Crystal  Symmetry  Method  Bulk modulus [GPa]  experiment
CuAu-ordered InGaSb2  -  DFT-LDA  50  -
Li4Zn4As3P  P-43m, cubic  PET-OMat-S (machine-learned potential)  65  -
Na6CuAgO4  R-3, rhombohedral  MACE-MPA-0 (machine-learned potential)  41  -
MgZnSe2  R3m, rhombohedral  PET-OMAD-S+D3(BJ) (machine-learned potential)  57  -
In2GaAs2Sb  Cm  DFT (PBEsol)  54  -
MgCdZnO3  P3m1, trigonal  DFT (PBEsol)  119  -
Ba4Al2TaNbO12  I4/mmm, tetragonal  DFT (PBE)  154  -
Al5GaN6  C2/m, monoclinic  PET-OMAD-S (machine-learned potential)  256  -
Al4As3P  Pm, monoclinic  DFT (PBE)  64  -
La3ScGe3  P-6m2  DFT (PBE)  56  -
Ga4Ta3NbO16  I-42m, tetragonal  MACE-MPA-0 (machine-learned potential)  172  -
WP2  P-6m2, hexagonal  PET-OMat-S (machine-learned potential)  114  WP2 (Cmc21): bulk modulus = 234 GPa (equation-of-state fit to compression data)